r2SCAN meta-GGA gives trigonal Be₄NdKP₄ [P3̄m1] a cell volume per atom of 18 Å3/atom.
PBEsol gives Si: the Si(001) surface with 1 B, 1 P and 1 H added, and 1 Si removed, structure 84df16 an energy relative to the starting structure of -1.40 eV.
r2SCAN meta-GGA predicts that monoclinic As₂O₃ [Cc] has a cell volume per atom of 17 Å3/atom. Experimentally, As2O3 (P21/c) has a volume of 16.34 Å³/atom (298 K, diffraction).
r2SCAN meta-GGA predicts that hexagonal Cu₂Tb₂Te [P6̄m2] has a ΔEf of -0.8 eV atom⁻¹.